DFT results

AuP (Imma) | DFT-PBEsol (remark: doubtful) | cell length c: 5.447 angstrom
NaSbSe2 (R-3m), -0.75% biaxial strain in the (11-20) plane | hybrid DFT (HSE06) | cell length c: 21.00 angstrom | calculated density: 4.922 g/cm3 | average nearest-neighbor distance ⟨dNN⟩: 2.903 angstrom | shortest Na–neighbor distance in the first coordination shell: 3.004 angstrom | longest Na bond length in the first coordination shell: 3.029 angstrom | out-of-plane strain normal to (11-20): 0.416 %; vs observed: unstrained NaSbSe2 (β, NaCl type, high-temperature modification, Fm-3m): density 4.73 g/cm³ (X-ray density)
KCsPF6 (P3m1, No. 156) | DFT-PBEsol (remark: doubtful) | cell length c: 5.457 angstrom
Al2Ga2BP5 (R3m, No. 160), biaxial ε∥ = +1.5%, (10-10) plane | DFT (r2SCAN) | cell length c: 46.95 angstrom | calculated density: 3.122 g/cm3 | average nearest-neighbor distance ⟨dNN⟩: 2.251 angstrom | shortest P–neighbor distance in the first coordination shell: 1.989 angstrom | longest P bond length in the first coordination shell: 2.387 angstrom | out-of-plane strain normal to (10-10): -0.893 %
Sn3SSe2Te3 (P3m1) | rVV10 (remark: doubtful) | cell length c: 17.29 angstrom
OsTl2 (I4/mmm) | DFT (r2SCAN) (remark: doubtful) | cell length c: 13.02 angstrom
BeO (P42/mnm, No. 136), +4.5% uniaxial deformation along [100] | DFT (r2SCAN) | cell length c: 2.666 angstrom | calculated density: 2.855 g/cm3 | average nearest-neighbor distance ⟨dNN⟩: 1.622 angstrom | shortest Be–neighbor distance in the first coordination shell: 1.622 angstrom | longest Be bond length in the first coordination shell: 1.711 angstrom | average lateral strain: -1.056 %; vs observed: unstrained BeO (P42/mnm): a = 4.75, c = 2.47 Å (diffraction); unstrained BeO (beta, tetragonal, P42/mnm): density 2.69 g/cm³
In10PN (P2/m, No. 10) | DFT-PBEsol (remark: doubtful: the cells may differ in a second way, such as a distortion that only some of them made, so their differences needn't come from the stated change) | cell length c: 12.40 angstrom | β (conventional cell): 98.79 deg